HSE06+D3(BJ) predicts that C5H7N11O6 (P-1) (P = 1 GPa) (remark: doubtful: the cell isn't fully relaxed) has a mean atomic volume of 9.5 Å^3/atom. As measured, C5H7N11O6 (P-1) at ambient pressure has a volume of 9.97 Å³/atom (150 K, diffraction). WC predicts that Ni3SrO4 (Cmmm) has an electronic DOS in a window of about ±0.2 eV centered on the Fermi energy of 0.636 states/eV per atom, a near-EF spin polarization of -73.93 % and a largest atomic spin magnetic moment of 0.951 Bohr magnetons. DFT (PBEsol) predicts that Ru2SrGe2 (I4/mmm) has a mean atomic volume of 18.7 Å^3/atom. DD-RSH-CAM gives C52H32N6 (P-1) (at 1 GPa) a calculated electronic band gap of 3.58 eV. r2SCAN meta-GGA gives Ag3AsSe3 (R3c) a hole conductivity effective mass (directional harmonic mean) of 0.467 mₑ. SevenNet-l3i5 (machine-learned potential) predicts that OsRbCsO4 (I-4) (I-4 atomic arrangement with 78% mixed pairs) has a mean atomic volume of 29.1 Å^3/atom. r²SCAN+rVV10 predicts that Ge2TeSe6 (C2/m) (+1.6% biaxial strain in the (010) plane, other dimensions held) has a nearest-neighbor distance averaged over all atoms of 2.601 Å, a shortest Te–neighbor distance in the first coordination shell of 2.784 Å and a distance from tellurium to the furthest atom in its first coordination sphere of 2.808 Å. r2SCAN meta-GGA gives TaNb2Mo3 (P2/m) an electronic DOS in a window of about ±0.2 eV centered on the Fermi energy of 0.645 states/eV per atom.